Calculated properties

## double perovskite Ba2MgWO6 (Fm-3m), -4.5% uniaxial strain along [001], other dimensions held
DFT-PBEsol results
calculated band gap E_g: 2.73 eV

## Cd2I3Cl (R-3m), -0.8% biaxial strain in the (0001) plane
PBEsol+D3(BJ) results
calculated band gap E_g: 1.78 eV

## α-CaF₂, pressure: 2.5 GPa
GLLB-SC results
calculated band gap E_g: 13.29 eV
experiment: CaF2 (Fm-3m) at ambient pressure: band gap = 11.8 eV

## Au₃CsAsCl (P3m1, #156), at the lattice parameters of CsAu₃PCl
DFT-PBE results
calculated band gap E_g: 0.56 eV

## Sn2Ge2SSe7 (Cm)
PBE+D3(BJ) results
remark: doubtful: the gap is so narrow that the bands may be crossed or inverted
calculated band gap E_g: 0.04 eV

## trigonal Se
PBE+D3 results
calculated band gap E_g: 0.61 eV
experiment: band gap = 1.8 eV (0 K)

## chalcopyrite CuGaSe2 (I-42d), +0.5% uniaxial strain along [001]
GLLB-SC results
calculated band gap E_g: 1.04 eV
experiment: unstrained CuGaSe2 (I-42d): band gap = 1.6 eV

## Cu₃IrNb₄ (P4/mmm, #123)
revPBE results
calculated band gap E_g: 0.00 eV

## NbTaN2 (P-6m2), on the lattice of NbVN2
MS2 results
calculated band gap E_g: 0.00 eV

## Ga4Sb2AsP (P-42m)
PBE+D3(BJ) results
calculated band gap E_g: 0.00 eV

## AlGa₄PAs₄ (Cm, #8), under biaxial strain of +2.25% in the (001) plane
DFT-PBEsol results
calculated band gap E_g: 0.59 eV

## beta-V₂Zn₂O₇, ε_[100] = -1.2%, uniaxial
DFT (LDA) results
calculated band gap E_g: 1.76 eV

## GaInCu₂O₄ (P-3m1, #164), ε_[0001] = +0.5%, uniaxial
GW (G₀W₀@PBE) results
calculated band gap E_g: 1.59 eV

## Al₁₀Co₃PtRh (Pm, #6), (001) plane strained biaxially by +2.25%, remaining dimensions unchanged
DFT-PBEsol results
calculated band gap E_g: 0.00 eV

## layered LiCoO2 (R-3m), +1% uniaxial strain along [0001]
vdW-DF-cx results
calculated band gap E_g: 0.89 eV

## GaInPAs (R3m, #160), under biaxial strain of -1.2% in the (0001) plane
DFT-PBEsol results
remark: doubtful: so small a gap may close between the k-points
calculated band gap E_g: 0.02 eV

## In3GaAs4 (P3m1)
DFT-HSE06 results
calculated band gap E_g: 0.39 eV
experiment: In0.75Ga0.25As (alloy, F-43m): band gap = 0.57 eV (12 K, band-to-band photoluminescence peak)

## TaScO₄ (I-4m2, #119)
PBE0 results
calculated band gap E_g: 4.91 eV

## Ru₂GeSi (P2₁, #4), under biaxial strain of +1% in the (001) plane
HSE06@PBE results
remark: doubtful: the step to a band edge, which was taken from another method's bands, may not hold here
calculated band gap E_g: 0.24 eV
experiment: unstrained RuSi0.5Ge0.5 (alloy, P213): band gap = 0.2 eV (electrical transport)

## ZrHf₂CN₂ (Imm2, #44), under biaxial strain of -1% in the (001) plane
DFT (LDA) results
calculated band gap E_g: 0.00 eV

## SnK₂Br₆ (P2₁/c, #14), (001) plane strained biaxially by -1.5%, remaining dimensions unchanged
HSE06@PBE results
calculated band gap E_g: 2.81 eV

## TiHfN₂ (P-6m2, #187), ε_[1-100] = +1%, uniaxial
r2SCAN+rVV10 results
calculated band gap E_g: 0.00 eV

## CsInSe3 (P21/c)
DFT-PBEsol results
calculated band gap E_g: 1.32 eV

## double perovskite ReSr₂LiO₆ (Fm-3m, #225)
DFT-r2SCAN results
calculated band gap E_g: 2.13 eV